an independent-particle absorption spectrum (r²SCAN+U, shifted to HSE06's gap) predicts that LiMnF4 (P1) (gap: HSE06, wavelength: 589, thickness: 500) has an Abbe number (ν_d) of 35.8. r2SCAN meta-GGA predicts that RbZn2P3 (Imm2) has a volume per atom of 23 Å^3/atom. r²SCAN+U predicts that CuTiF6 (P4/mmm) has a maximum magnetic moment on an individual atom of 0.75 Bohr magnetons, a magnetization of 0.00 T, an absolute DOS spin polarization at E_F of 0.0 % and a ferromagnetic stabilization energy relative to the lowest competing magnetic order of -83.9 meV per magnetic atom. a learned potential, harmonic, on a structure that the potential relaxed and DFT didn't predicts that PH4Cl (F-43m) has a lowest Γ-point optical phonon frequency from a machine-learned potential (negative if imaginary) of 158 1/cm, a highest Γ-point phonon frequency without LO-TO splitting (machine-learning potential) of 2664 1/cm, a MLIP-predicted frequency of the softest cell-doubling mode (negative for an unstable mode) of 32 1/cm, an imaginary soft-mode frequency from an ML potential (most negative value, 0 if none) of 0 1/cm, a highest phonon wavenumber calculated with a machine-learning force field of 2668 1/cm and a first moment of the normalised phonon DOS from a machine-learned potential of 973 1/cm. HSE06 hybrid DFT gives Cu2MgI4 (I-42m) a computed band-gap energy of 3.4 eV. Experimentally, SbTeI (C2/m) has a volume of 34.63 Å³/atom (diffraction). r2SCAN meta-GGA gives SbTeI (P3m1) a volume per atom of 38 Å^3/atom. r²SCAN+rVV10 gives ordered CsI0.8Br0.2 (R-3m) a density of 4.60 g/cc, an energy relative to competing phases of 9 meV/atom and a cohesive energy per atom of 2.96 eV per atom. r2SCAN meta-GGA predicts that TiPtSi (P-62m) has a volume per atom of 15 Å^3/atom. r²SCAN+rVV10 gives TlYS2 (R-3m) a ΔH_f of -1.7 eV per atom. DFT (PBE) gives NaAlSn5 (P1) a density of 4.63 g/cc, an energy relative to competing phases of 13 meV/atom and a cohesive energy per atom of 2.96 eV per atom. r2SCAN meta-GGA predicts that LiCaYF6 (P-6) has a density of 3.98 g/cc and a cohesive energy per atom of 5.54 eV per atom. r²SCAN+U gives VSiO3 (R3c) a maximum magnetic moment on an individual atom of 2.20 Bohr magnetons, a magnetization of 0.00 T and a ferromagnetic stabilization energy relative to the lowest competing magnetic order of -12 meV per magnetic atom. HSE06 hybrid DFT gives Rb3YF6 (I4/mmm) a computed band-gap energy of 7.0 eV. r²SCAN+U predicts that Li2Fe4O7 (C2) has a volume per atom of 12 Å^3/atom. HSE06 hybrid DFT predicts that ordered Cs0.5Na0.5Sn (P2_1/c) has a computed band-gap energy of 1.3 eV. r2SCAN meta-GGA gives Li2SrSiO4 (I-42m) a density of 3.62 g/cc, an energy relative to competing phases of 10 meV/atom and a cohesive energy per atom of 5.51 eV per atom. an independent-particle absorption spectrum (r²SCAN+U, shifted to HSE06's gap) gives Li2CoSiO4 (I-42m) (gap: HSE06, wavelength: 589, thickness: 500) a computed absorption onset relative to the band gap of 0.17 eV, a difference in optical absorption threshold between polarizations of 0.50 eV, an α(589 nm) of 0.00 per μm, a maximum theoretical power conversion efficiency (PCE) of a solar absorber layer 500 nm thick of 0.0 %, a real part of the complex refractive index at 589 nm of 1.72 and a 589 nm birefringence of 0.037. r2SCAN meta-GGA gives CuCo4S4 (P-42m) a net spin moment of 0.6 μ_B/atom. r2SCAN meta-GGA gives U2Fe3Si (P6_3/mmc) a maximum magnetic moment on an individual atom of 2.17 Bohr magnetons, a magnetization of 0.19 T and an absolute DOS spin polarization at E_F of 48 %. r2SCAN meta-GGA predicts that Sr3CdTiN4 (P4/nmm) has a computed E_g^dir of 0.84 eV. r2SCAN meta-GGA predicts that ordered Cs0.75Rb0.25Si (Cc) has a ΔH_f of -0.1 eV per atom. DFT (PBE) gives V2SiO7 (C2) a volume per atom of 28 Å^3/atom. DFT (PBE) gives Ta2Ru5AlB2 (P4/mbm) a density of 11.79 g/cc, a cohesive energy per atom of 7.19 eV per atom and an electronic DOS g(E_F) of 0.46 per eV per atom. r2SCAN meta-GGA gives YCo2B2 (Fddd) a density of 6.38 g/cc, a cohesive energy per atom of 5.67 eV per atom and an electronic DOS g(E_F) of 0.411 per eV per atom. HSEsol predicts that KCuSe (P6_3/mmc) has a computed E_g^dir of 1.33 eV, a density of 4.26 g/cc and an energy relative to competing phases of -29 meV/atom. As measured, BiMn2O5 (Pbam) has a density of 7.121 g/cm³ (X-ray density). r²SCAN+U predicts that mullite-type BiMn2O5 has a density of 7.07 g/cc and an energy relative to competing phases of -49 meV/atom. DFT (PBE) gives SrGaSi (P-6m2) a ΔH_f of -0.5 eV per atom. DFT (PBE) gives B2CO5 (C2) (nonmagnetic calculation) a volume per atom of 11 Å^3/atom. As measured, BaThO3 (perovskite type) has a density of 7.68 g/cm³ (X-ray cell volume). r2SCAN meta-GGA gives BaThO3 (I4/mcm) a density of 7.54 g/cc, an energy relative to competing phases of 33 meV/atom and a cohesive energy per atom of 6.90 eV per atom. r²SCAN+U gives Pb2FeSbO6 (Amm2) a volume per atom of 13 Å^3/atom. HSE06 hybrid DFT gives ordered LiSe0.75S0.25 (Pmn2_1) a computed E_g^dir of 2.68 eV. AFQMC on cohesion (with the RPA's size correction) gives LiCaN (Pnma) an E_coh (AFQMC) of 3.49 eV per atom and a ratio of the correlation contribution to the total cohesive energy of 49 %.